Computed values

We ran r2SCAN+U on NpTl2CsBr6 (P2_1/c, #14) and found that its V/N is 40.9 Å³ per atom.

When Ag(C2H6N2S)(CN) (P-1, #2) is calculated with r2SCAN+rVV10, the V/N is 11.1 Å³ per atom.

When Dy5Bi3 (Pnma) is calculated with r2SCAN+rVV10, the V/N is 28.7 Å³ per atom.

When TiBaSiO5 (C2/c, #15) is calculated with DFT-r2SCAN, the V/N is 13.0 Å³ per atom.

When PtAg6Au8 (R-3) is calculated with DFT-r2SCAN, the V/N is 17.7 Å³ per atom.

We ran DFT-r2SCAN on Pd4Sr2Sb3P (P-4m2, #115) and found that its V/N is 22.3 Å³ per atom.

When K2NaPO4 (I-4) is calculated with DFT-r2SCAN, the V/N is 15.4 Å³ per atom.

We ran r2SCAN+rVV10 on Bi4GaSr2 (I4/mmm, #139) and found that its V/N is 32.8 Å³ per atom.

When MoNb2Ti (Immm, #71) is calculated with DFT-r2SCAN, the V/N is 17.1 Å³ per atom.

We ran r2SCAN+U on MnNi3Na4O8 (C2/m, #12) and found that its V/N is 9.9 Å³ per atom.

When Ta3Se8Br6 (P-1, #2) is calculated with r2SCAN+rVV10, the V/N is 28.1 Å³ per atom.

We ran DFT-r2SCAN on Pt2In3 (P-3m1) and found that its V/N is 20.1 Å³ per atom.

When OsPuB4 (Pbam, #55) is calculated with DFT-r2SCAN, the V/N is 10.3 Å³ per atom.

When Cu3Te2O6F2 (C2/m, #12) is calculated with r2SCAN+rVV10, the V/N is 14.4 Å³ per atom.

We ran r2SCAN+rVV10 on Tl2Li2Se3S (C2, #5) and found that its V/N is 25.9 Å³ per atom.

We ran DFT-r2SCAN on Sr2CaPd6PtB2 (R-3m) and found that its V/N is 17.2 Å³ per atom.

When K2SeCl4 (I4/mmm, #139) is calculated with r2SCAN+rVV10, the V/N is 28.7 Å³ per atom.

When La2Mg4IrPd (Amm2) is calculated with DFT-r2SCAN, the V/N is 23.3 Å³ per atom.

We ran r2SCAN+rVV10 on InMnLaTe3 (Cmcm, #63) and found that its V/N is 34.0 Å³ per atom.

When Pt4Pd3Sb (I4/mmm, #139) is calculated with DFT-r2SCAN, the V/N is 15.7 Å³ per atom.

When Sn2Al2Ca (P-3m1, #164) is calculated with DFT-r2SCAN, the V/N is 26.3 Å³ per atom.

We ran r2SCAN+U on Li5VO9P2 (Ibam, #72) and found that its V/N is 9.8 Å³ per atom.

When TiBi2O5 (Cmc2_1, #36) is calculated with DFT-r2SCAN, the V/N is 15.5 Å³ per atom.

We ran r2SCAN+rVV10 on SnCrCuTe4 (Imma, #74) and found that its V/N is 27.3 Å³ per atom.

We ran r2SCAN+rVV10 on CaTl2RbCl5 (Immm, #71) and found that its V/N is 32.4 Å³ per atom.

We ran DFT-r2SCAN on Nb2SrAs2 (I4/mmm, #139) and found that its V/N is 22.2 Å³ per atom.

We ran r2SCAN+U on Ca3Cu3As4O16 (P2_1/c, #14) and found that its V/N is 13.2 Å³ per atom. In experiments on it, the volume is 12.87 Å³/atom (diffraction).

We ran r2SCAN+rVV10 on Cs5NaAs2 (P63/mmc) and found that its V/N is 45.6 Å³ per atom.

We ran r2SCAN+rVV10 on Mn3Cs2Se4 (Ibam, #72) and found that its V/N is 28.9 Å³ per atom.

When CaLa2PdPt2Sn3 (Amm2) is calculated with DFT-r2SCAN, the V/N is 23.3 Å³ per atom.

When LuRb3P2 (Ibam, #72) is calculated with r2SCAN+rVV10, the V/N is 35.5 Å³ per atom.

When K2CuCdF6 (P4/mmm) is calculated with DFT-r2SCAN, the V/N is 14.9 Å³ per atom.